Calculated properties

[PBEsol] Au2In3Ag [R3m]: mean atomic volume = 22 Å3/atom
[r²SCAN] TeO2 [Fdd2]: mean atomic volume = 16 Å3/atom; vs experiment: TeO2 (P41212): volume = 14.70 Å³/atom (diffraction)
[r²SCAN] BaMgC2N4 [P2/m]: mean atomic volume = 15 Å3/atom
[vdW-DF2] ScIn2Al [P4/mmm]: mean atomic volume = 23 Å3/atom
[rev-vdW-DF2] δ-AuSn, -0.5% uniaxial strain along [0001]: mean atomic volume = 24 Å3/atom; vs experiment: unstrained AuSn (P63/mmc): volume = 22.35 Å³/atom (diffraction)
[GFN1-xTB (tight binding)] SnSi [Amm2]: mean atomic volume = 27 Å3/atom
[r²SCAN+rVV10] ordered In0.875Al0.125Sb [R3m]: mean atomic volume = 34 Å3/atom
[HSE06] ordered Hg0.75Zn0.25Se [R3m], +2% biaxial strain in the (11-20) plane: mean atomic volume = 28 Å3/atom
[PBEsol] CdAt3 [C2]: mean atomic volume = 44 Å3/atom
[PET-OMat-S (machine-learned potential)] CoGe2 [I4/mcm]: mean atomic volume = 14 Å3/atom
[PBEsol] ordered Sr0.5Ca0.5AuGa [P-3m1]: mean atomic volume = 22 Å3/atom
[r²SCAN] diarsenic pentaselenide [Fdd2]: mean atomic volume = 38 Å3/atom
[PBEsol] KLi2As [R3m]: mean atomic volume = 25 Å3/atom
[LDA] NbVW2 [F-43m]: mean atomic volume = 15 Å3/atom
[r²SCAN] Cs4AuCuAs2 [C2/m]: mean atomic volume = 36 Å3/atom
[PBEsol+SOC] CaYCuSi [F-43m]: mean atomic volume = 21 Å3/atom
[HSE12s] SrAu5 [F-43m]: mean atomic volume = 21 Å3/atom; vs experiment: SrAu5 (P6/mmm): volume = 21.10 Å³/atom (diffraction)
[HSE06] CdGaAsSe [R3m]: mean atomic volume = 26 Å3/atom
[r²SCAN] Nb2P3 [P-6m2]: mean atomic volume = 17 Å3/atom
[BEEF-vdW] LuHI [R-3m]: mean atomic volume = 23 Å3/atom
[HSE06] Pd2CuZn5 [I4/mmm]: mean atomic volume = 14 Å3/atom
[r²SCAN] Mg4STe3 [Pmm2]: mean atomic volume = 31 Å3/atom
[PET-OMAD-S (machine-learned potential)] yttrium oxyselenide [P-3m1]: mean atomic volume = 17 Å3/atom
[SCAN] AgCuAl6 [Fm-3m]: mean atomic volume = 15 Å3/atom
[LDA] Ir2CuAgAl4 [C222]: mean atomic volume = 14 Å3/atom
[PBEsol] Li2LaBiTe4 [P2/m]: mean atomic volume = 29 Å3/atom
[PBEsol] pyrochlore scandium pyrosilicate [Fd-3m], -3% biaxial strain in the (111) plane: mean atomic volume = 9 Å3/atom; vs experiment: unstrained Sc2Si2O7 (C2/m): volume = 11.47 Å³/atom (diffraction)
[optB88-vdW] SnPbSi [P3m1]: mean atomic volume = 33 Å3/atom
[CHGNet 0.3.0 (machine-learned potential)] Co2HfSi2 [I4/mmm], -0.75% biaxial strain in the (100) plane: mean atomic volume = 13 Å3/atom
[HSE06] SnSi2Ge3 [Cm], -1% biaxial strain in the (001) plane: mean atomic volume = 23 Å3/atom
[HSE06] Ga3AlP2Sb2 [R3m]: mean atomic volume = 25 Å3/atom
[SOGGA] ordered Sr0.5Ca0.5YAu2Zn2 [C2/m]: mean atomic volume = 21 Å3/atom